In2PAs (Cm), substitutional Se on the P site, 25% Se doping, in-plane biaxial strain of -1.5%, (10-10) orientation (pseudocubic {211}) | GGA-PBEsol | a: 7.607 Å | lattice parameter b: 4.167 Å | lattice constant c: 7.300 Å | mean dopant-site bond length (CN = 4): 2.710 Å | relative change in volume per atom: 2.701 %
B2AsSb (R3m), neutral As vacancy, supercell size: 28 atoms, reference: pure elements | LDA (remark: doubtful: it includes the strain energy of another functional's geometry) | E_f: 5.81 eV
2H-VS2, two-dimensional structure, 2-layer | PBE+D3(BJ) | total magnetic moment per atom: 0.30 μ_B/atom
GaAl4As5 (0 1 0) (Cm), 6.0 Å thick | GGA-PBEsol | ionisation energy: 5.31 eV
Ge3C (P3m1) | PET-OMat-S (machine-learned potential) | elastic modulus C44: 46.27 GPa | polycrystalline Poisson's ratio ν (Hill average): 0.276 | empirical Vickers hardness estimate: 6.504 GPa | speed of sound (longitudinal, polycrystalline): 5.060 km s⁻¹ | isotropic aggregate V_S: 2.816 km s⁻¹ | elastic Debye temperature θ_D: 359.1 K
NbSe2 (P63/mmc), two-dimensional structure, 2-layer | r²SCAN | electron work function: 5.69 eV [measured: NbSe2 (P63/mmc): work function 5.9 eV]
Bi2Te3 (R-3m), two-dimensional structure, 2-layer | HSE06@PBE | ionisation energy: 5.08 eV [measured: Bi2Te3 (R-3m): ionisation energy 5.3 eV (photoemission threshold)]
body-centered tetragonal In | GGA-PBEsol | volume: 25.5 Å³/atom [measured: volume 26.14 Å³/atom (diffraction)]
NiAuCu2In2 (P3m1) | MACE-MPA-0 (machine-learned potential) | bulk elastic modulus: 111 GPa
In3NPAs (P3m1) | GGA-PBEsol | a: 3.982 Å | lattice constant c: 9.935 Å
Mg3P2O8 (R-3m) | GGA-PBEsol (remark: doubtful: the cell is unstable against strain in DFT) | elastic modulus C11: 242.2 GPa | elastic modulus C12: 88.07 GPa | elastic modulus C13: 96.60 GPa | elastic modulus C33: 337.7 GPa | elastic modulus C44: -90.27 GPa
RuO2 (P42/mnm) | GGA-PBEsol | near-Fermi-level density of states (DOS, window half-width ≈ 0.4 eV): 0.642 states/eV per atom
Mo2SSe3 (P3m1), neutral S self-interstitial, supercell size: 24 atoms, reference: pure elements | LDA (remark: doubtful: it includes the strain energy of another functional's geometry) | E_f: 2.30 eV
rhombohedral GeTe (11-20), 4.2 Å thick | HSE06@PBE | conduction band minimum below the vacuum level: 3.83 eV [measured: GeTe (R3m): electron affinity 4.2 eV (2e+20 carriers per cm³, from Al-Al2O3-GeTe junction, tunnelling)]
LaCeCl6 (P-6), neutral Kr at an interstitial site, supercell of 24 atoms | GGA-PBEsol | net spin magnetisation per cell: 3 μ_B | maximum site-projected spin moment: 0.975 μ_B
InAlO3 (Cm) | SevenNet-0 (machine-learned potential) | modulus of rigidity (Hill average): 35.70 GPa | Young's modulus E in the Hill approximation: 95.32 GPa | maximum phonon frequency at Γ (simulation cell): 698.2 1/cm | polycrystalline Poisson's ratio ν (Hill average): 0.335 | speed of sound (longitudinal, polycrystalline): 5.197 km s⁻¹ | isotropic aggregate V_S: 2.589 km s⁻¹